Computed values

DFT (r2SCAN) gives YCuGe (P63/mmc) (nonmagnetic calculation) a modulus of rigidity (G) of 60 GPa and a Young modulus of 149 GPa.
DFT (r2SCAN) gives RbNa2BO3 (Pmmn) a volume of 14.8 Å^3/atom. Experiment gives it a volume of 13.81 Å³/atom (diffraction).
r2SCAN+rVV10 predicts that CaMg2As2 (P-3m1) has a ρ of 3.45 g/cm3 and a formation energy with respect to competing phases of -112 meV/atom. Experiment gives it a density of 3.4 g/cm³ (Al2CaSi2 type, X-ray density).
DFT (r2SCAN) gives RhV2O5F (Pmn21) a volume of 10.3 Å^3/atom.
r2SCAN+rVV10 predicts that LiFeSe2 (R3m) has a volume of 22.7 Å^3/atom.
r2SCAN+U predicts that Cs2CdVF6 (Fm-3m) has a volume of 16.7 Å^3/atom.
DFT (r2SCAN) predicts that Pb2CoWO6 (lead cobalt tungstate) (C2/m) has a volume of 12.7 Å^3/atom.
r2SCAN+U predicts that MnPd3O4 (Pm-3n) has a ρ of 7.80 g/cm3, a formation energy with respect to competing phases of 101 meV/atom and a total density of states (TDOS) at E_F of 0.13 per eV per atom.
DFT (r2SCAN) predicts that CsTl2LuF6 (R3) has a calculated bandgap energy of 4.65 eV.
DFT (r2SCAN) gives V3Co2Ru4Be3 (P3m1) a net magnetization of 0.00 μB per atom.
HSEsol predicts that Ra2SnBr3Cl3 (Pnma) has a calculated bandgap energy of 4.51 eV.
DFT (PBE) predicts that Eu2NbMoN4 (P2/m) has a bulk modulus K of 202 GPa.
DFT (r2SCAN) predicts that LiCrMoCl7 (Pc) has a volume of 27.4 Å^3/atom.
r2SCAN+rVV10 gives K3Ag3Sb2 (R-3m) an energy released on O2 uptake of 6.00 eV per molecule and an O2 mass uptake (step 1) of 3.5 %.
r2SCANh predicts that Na3Li3OS2 (I-4m2) has a calculated direct band gap of 3.70 eV, a ρ of 1.93 g/cm3 and a formation energy with respect to competing phases of 195 meV/atom.
DFT (r2SCAN) gives YReMn (Imma) a volume of 18.3 Å^3/atom.